DFT results

According to DFT (PBE), YZn (Pm-3m, no. 221) (on the lattice of YCu) has a bulk modulus B_0 of 81 GPa. Measurements on unstrained YZn (Pm-3m) find a bulk modulus of 62 GPa.

According to optB88-vdW, K3Sr (Pm-3m, no. 221) has a bulk modulus B_0 of 4 GPa.

According to SevenNet-l3i5 (machine-learned potential), AlN (Fm-3m) has a bulk modulus B_0 of 269 GPa. When it is measured, the bulk modulus is 221 GPa (rock-salt, high-pressure phase, zero-pressure value, energy-dispersive XRD).

According to SevenNet-l3i5 (machine-learned potential), HfNbO4 (P21/m, no. 11) (remark: doubtful: it relaxed to a cell whose proportions differ from the given one's by over 8%) has a bulk modulus B_0 of 154 GPa.

According to Stillinger-Weber (force field), Zn3S2Se (Imm2, no. 44) has a bulk modulus B_0 of 82 GPa.

According to DFT (PBE), scandium tantalate (I-4m2, no. 119) has a bulk modulus B_0 of 168 GPa.

At the PET-OMat-S (machine-learned potential) level, B2 AlRu (Pm-3m, no. 221) shows a bulk modulus B_0 of 195 GPa. When AlRu (Pm-3m) is measured, the bulk modulus is 208 GPa (polycrystal, experimental column of Table 8).

According to SevenNet-l3i5 (machine-learned potential), W (Im-3m) has a bulk modulus B_0 of 322 GPa. Measurements on it find a bulk modulus of 310 GPa (bcc, 298 K).

At the DFT (LDA) level, Li2Pt (P6/mmm, no. 191) shows a bulk modulus B_0 of 79 GPa.

According to WC, LiPSe2 (P4/mmm, no. 123) has a bulk modulus B_0 of 70 GPa.

According to GFN1-xTB (tight binding), CoIrNi2Si4 (Pm, no. 6) has a bulk modulus B_0 of 128 GPa.

At the DFT (PBEsol) level, CsCl-type LaHg (Pm-3m) shows a bulk modulus B_0 of 58 GPa.

At the MACE-MPA-0 (machine-learned potential) level, Mn2FePtPd4 (Pmm2, no. 25) (remark: not the ground state) shows a bulk modulus B_0 of 154 GPa.

According to DFT (PBEsol), InGaAlP3 (P3m1, no. 156) has a bulk modulus B_0 of 78 GPa.

At the PBE+D3(BJ) level, MoSeTe (R3m) shows a bulk modulus B_0 of 53 GPa.

At the rigid-ion Morse (force field) level, BaCaTi2O6 (Imm2, no. 44) (remark: doubtful) shows a bulk modulus B_0 of 168 GPa.

At the DFT (PBE) level, La2RuAlO6 (P4/mmm, no. 123) shows a bulk modulus B_0 of 193 GPa.

At the MACE-MPA-0 (machine-learned potential) level, Zn6Te5S (P31m, no. 157) shows a bulk modulus B_0 of 47 GPa.

According to DFT (PBEsol), GaAs (P63mc) (on the lattice of InAs) has a bulk modulus B_0 of 23 GPa. Measurements on unstrained GaAs (zincblende, F-43m) find a bulk modulus of 75.3 GPa.

At the MACE-MPA-0 (machine-learned potential) level, Pb2Ge5Si5 (Pm) shows a bulk modulus B_0 of 62 GPa.

According to DFT (r2SCAN), zirconium silicon telluride (P4/nmm, no. 129) (remark: doubtful: it relaxed to a cell whose proportions differ from the given one's by over 8%) has a bulk modulus B_0 of 44 GPa. In the lab, it shows a bulk modulus of 40.9 GPa (single crystal, high-pressure single-crystal X-ray diffraction).

According to MACE-MPA-0 (machine-learned potential), CoPdPt (P3m1, no. 156) has a bulk modulus B_0 of 207 GPa.

At the DFT (LDA) level, Li2TaSbO6 (R3, no. 146) shows a bulk modulus B_0 of 150 GPa.

According to PET-MAD-S 1.6 (machine-learned potential), GaAl2N3 (P3m1, no. 156) has a bulk modulus B_0 of 195 GPa.

At the PET-OMat-S (machine-learned potential) level, inverse perovskite La3InN shows a bulk modulus B_0 of 64 GPa.

According to DFT (PBE), Ti7Nb (Im-3m, no. 229) has a bulk modulus B_0 of 114 GPa.

At the PET-OMAD-S (machine-learned potential) level, IrPt2PdSi4 (Pm, no. 6) shows a bulk modulus B_0 of 192 GPa.

At the PET-OMAD-S (machine-learned potential) level, CaCdMg10 (P6/mmm) shows a bulk modulus B_0 of 30 GPa.

According to DFT (PBE), rock-salt rubidium hydride has a bulk modulus B_0 of 12 GPa. When it is measured, the bulk modulus is 10 GPa (powder, high-pressure X-ray diffraction).

According to PET-OMAD-S (machine-learned potential), TaIr2WO8 (Cmm2, no. 35) (remark: doubtful: it relaxed to a cell whose proportions differ from the given one's by over 8%) has a bulk modulus B_0 of 264 GPa.

According to MACE-MPA-0 (machine-learned potential), Bi2RuAlO6 (R-3, no. 148) has a bulk modulus B_0 of 113 GPa.

According to PET-MAD-S 1.6 (machine-learned potential), GaAl2P3 (P3m1, no. 156) has a bulk modulus B_0 of 80 GPa.